Calculated properties

CuIn2SnO6 in P-6m2, -0.5% biaxial strain in the (0001) plane
functional: r2SCAN meta-GGA
average volume per atom: 12 Å³ per atom

zinc-blende CuCl in F-43m, started as R3m
functional: GFN1-xTB (tight binding)
transverse elastic wave velocity in the polycrystal: 1.789 km s⁻¹
Debye characteristic temperature from elastic data: 219.0 K
observed: transverse speed of sound 1.456 km/s (zincblende, Hill average from single-crystal stiffnesses, ultrasonic pulse), Debye temperature 179 K

HfTaSSe3, two-dimensional (2D) nanosheet
functional: DFT (PBEsol)
remark: doubtful
E_vac − EF: 5.0 eV

K2TaBiO6 in P4/mmm
functional: DFT (PBE)
computed electronic band gap: 0.0 eV